DFT results

β-brass (CuZn), +1.5% biaxial strain in the (111) plane, other dimensions held / WC / average DOS within approximately ±0.2 eV of the Fermi level: 0.248 states/eV per atom / average electron speed at the Fermi level: 12.91 10⁵ m/s / total energy per atom referenced to zero strain: 4.257 meV per atom / mean in-plane stress (negative in compression): 4.450 GPa
AlGa3O6 (R3), +1% biaxial strain in the (0001) plane / r²SCAN / effective mass of electrons: 0.29 m0
Fe3CuPtNi7 (Pmmm, #47) / HSE06 / net magnetic moment μ: 1.37 μB per atom
Bi5SbS4Te5 (P3m1) / r²SCAN0 (remark: doubtful: the k-points may have missed a band edge, or a crossing of bands) / computed energy band gap: 1.37 eV
FeBi2F8 (C2/m, #12), +1.5% biaxial strain in the (001) plane / HSE06 / computed energy band gap: 3.23 eV
CuAlBr4 (I-4, #82) / r²SCAN-L / computed Eg (direct): 2.701 eV [observed: CuAlBr4 (P-42c): optical gap = 4.39 eV (powder, diffuse reflectance onset)]
Ni3AgCu4 (P2/m) / PET-OMat-S (machine-learned potential) / lowest zone-centre optic mode frequency (negative when imaginary): 97.88 cm-1
ordered In0.75Ga0.25S (Cm, #8), -1% biaxial strain in the (100) plane / r²SCAN+D3(BJ) / atomic volume: 24.8 Å3/atom
Mn2Co3NiAu2N (Fmm2, #42), -2.25% biaxial strain in the (001) plane, other dimensions held / HSE06 / net magnetic moment μ: 1.57 μB per atom
K2PbSnGeS4 (Cm, #8) / HSE06 / computed energy band gap: 1.43 eV
Sc4As2Se3 (C2/m, #12), +1.5% uniaxial strain along [010] / HSE06 / computed energy band gap: 0.82 eV
Nb8Au (I4/mmm, #139), +2% biaxial strain in the (001) plane / PBEsol / atomic volume: 17.8 Å3/atom